First-principles data

double perovskite La2MgZrO6 was studied in r²SCAN, where its elastic modulus c44 equals 95.8 GPa, its elastic modulus c55 equals 83.8 GPa, its elastic modulus c66 equals 70.6 GPa, its elastic modulus c15 equals 2.1 GPa, its elastic modulus c25 equals 2.5 GPa and its elastic modulus c35 equals -6.9 GPa. Within r2SCAN+rVV10, YbCd(OH)2Br2 (P3m1, trigonal) is found to have an average volume per atom of 17 Å3/atom. Ba3Mg (P4/mmm, tetragonal) was studied in r²SCAN, where its CIE 1976 lightness equals 75, its CIELAB red-green coordinate a* equals 4, its b* value equals 4 and its colour coordinate C* (CIELAB) equals 6. Within r²SCAN, Y2PdCu2 (C2/m, monoclinic) is found to have a N(EF) of 0.62 per eV per atom. Within r²SCAN, La2Ni4PtAs3 (P-4m2, tetragonal) is found to have a computed band gap with SOC of 0.00 eV. Within r2SCAN+rVV10, Cs2CrRhS4 (C2/c, monoclinic) is found to have a magnetization M of 0.0 μB/atom. TlCuAsBr6 (C2, monoclinic) was studied in r2SCAN+rVV10, where its average volume per atom equals 30 Å3/atom. Within r²SCAN, Zr2V4Sn3C3 (C2/c, monoclinic) is found to have a per-atom electron population of the occupied Zr(4d) states of 3.1, a per-atom electron population of the occupied V(3d) states of 3.9, a normalized first moment of the occupied V 3d projected density of states about EF of -2.25 eV, a per-atom electron population of the occupied Sn(5s) states of 1.4, a normalized first moment of the occupied Sn 5s projected density of states about EF of -7.89 eV and a per-atom electron population of the occupied Sn(5p) states of 2.8. Within r2SCAN+rVV10, KTl2HoCl6 (R-3, rhombohedral) is found to have an electric field gradient (EFG) Vzz at potassium nuclei of 1.69 ×10²¹ V/m², a quadrupole asymmetry parameter for potassium of 0.00, a K quadrupolar coupling magnitude of 2.47 MHz, a maximum potassium nuclear quadrupole resonance (NQR) frequency of 1.23 MHz, an electric field gradient (EFG) Vzz at thallium nuclei of 4.18 ×10²¹ V/m² and a quadrupole asymmetry parameter for thallium of 0.00. Within r²SCAN, Ca8N4Se (F-43m, cubic) is found to have an average volume per atom of 23 Å3/atom. Cs2AgMoCl6 (R-3m, rhombohedral) was studied in r2SCAN+U+rVV10, where its magnetization M equals 0.0 μB/atom. CoNiPd2 (P4/mmm, tetragonal) was studied in r²SCAN, where its bare plasma frequency ωpl equals 6.66 eV, its rms Fermi velocity ⟨v_F²⟩^(1/2) equals 4.19 ×10⁵ m/s, its bulk resistivity × electron mean free path equals 6.26 ×10⁻¹⁶ Ω m², its lowest Drude plasma frequency equals 6.38 eV, its plasma frequency along the direction where it is highest equals 6.80 eV and its ρλ along the most favorable axis equals 5.86 ×10⁻¹⁶ Ω m². The 121Sb Mössbauer spectrum of RbK2SbBr8 (P-1) was studied in r2SCAN+rVV10, where its Sb isomer shift relative to InSb equals 0.19 mm/s, its quadrupolar coupling constant at the Sb nucleus equals 2.98 mm/s, its electric field gradient (EFG) Vzz at antimony nuclei equals 6.80 ×10²¹ V/m² and its quadrupole asymmetry parameter for antimony equals 0.99. Ni2PtCu (I-4m2, tetragonal) was studied in r²SCAN, where its C_abs/V of a small sphere in water (400–700 nm) equals 15 μm²/μm³ and its C_abs/V of a small sphere in water (700–1350 nm) equals 3.3 μm²/μm³. Within r²SCAN, RhPt6Cu2 (P4_2/mnm, tetragonal) is found to have an average Bader charge of Rh of 0.18 e, an average Bader charge of Pt of -0.18 e and an average Bader charge of Cu of 0.45 e. Within r2SCAN+rVV10, BaYAgSe3 (P21/m) is found to have an average volume per atom of 28 Å3/atom. Measurements on BaYAgSe3 (Cmcm) find a volume of 26.36 Å³/atom (diffraction). Within r²SCAN, TiMnRhGa (I-4m2, tetragonal) is found to have an average volume per atom of 14 Å3/atom. Within r2SCAN+SOC, Cd3O2F2 (P2_1/c, monoclinic) is found to have a VB spin splitting of 0.00 meV, a valence-band spin-splitting coefficient α of 0.00 eV Å, a CB spin splitting of 0.00 meV and a k-linear conduction-band spin-splitting coefficient of 0.00 eV Å. Cs5BiMo4O16 (C2/c, monoclinic) was studied in r²SCAN, where its energy offset between the first and second valence bands equals 0.00 eV. Within r²SCAN, cubic Laves phase ZrZn2 is found to have a per-atom electron population of the occupied Zr(4d) states of 3.6, a normalized first moment of the occupied Zr 4d projected density of states about EF of -1.63 eV, a per-atom electron population of the occupied Zn(3d) states of 9.9 and a normalized first moment of the occupied Zn 3d projected density of states about EF of -7.41 eV. Within r²SCAN, Zr5C3As2 (R-3m, rhombohedral) is found to have a C_abs/V of a small sphere in water (400–700 nm) of 13 μm²/μm³ and a C_abs/V of a small sphere in water (700–1350 nm) of 7.1 μm²/μm³. Within r²SCAN, AlSnSbO6 (P-31c) is found to have an elastic modulus c11 of 393 GPa, an elastic modulus c12 of 149 GPa, an elastic modulus c13 of 141 GPa, an elastic modulus c33 of 297 GPa, an elastic modulus c44 of 139 GPa and an elastic modulus c15 of 9.4 GPa. Within r²SCAN, NaLi2SbCl6 (R3, rhombohedral) is found to have an average volume per atom of 23 Å3/atom. Ni5Ga (C2/m, monoclinic) was studied in r²SCAN, where its N(EF) equals 0.88 per eV per atom. V2Pd5Pt5 (C2/m, monoclinic) was studied in r²SCAN, where its worst-axis resistivity scaling figure of merit ρ0 × λ equals 22.5 ×10⁻¹⁶ Ω m². Bi2CuIrO8 (Cmmm) was studied in r2SCAN+U, where its worst-axis resistivity scaling figure of merit ρ0 × λ equals 46.6 ×10⁻¹⁶ Ω m² and its degree of spin polarization of the current equals -64 %. Mn2IrGe (P4/mmm) was studied in r²SCAN, where its dNN(Ir–Ge) equals 2.71 Å and its nearest-neighbour spacing d(Mn–Mn) equals 2.71 Å. Within r2SCAN+rVV10, C7H7BrN2O (P-1, triclinic) is found to have a formation energy from the elements of -0.2 eV/atom. antiperovskite Ce3AlN was studied in r²SCAN, where its spontaneous magnetization equals 0.26 T and its spin polarisation at the Fermi level equals 58 %. Within r²SCAN, Cs4AuSe (I4_1/amd, tetragonal) is found to have an avg. Bader vol. (Cs) of 48.4 Å3, an avg. Bader vol. (Au) of 63.9 Å3 and an avg. Bader vol. (Se) of 55.1 Å3. Within r2SCAN+rVV10, C10H10N4O2 (C2/c, monoclinic) is found to have a shear modulus G of 7.8 GPa, an elastic modulus of 19.6 GPa, a Poisson ratio of 0.25, a crystallographic density Dx of 1.58 g cm⁻³, a bulk modulus −V(∂P/∂V) of 10.9 GPa and an A^U of 2.0. Within r²SCAN, La12Cu6O25 (C2, monoclinic) is found to have a magnetization M of 0.0 μB/atom.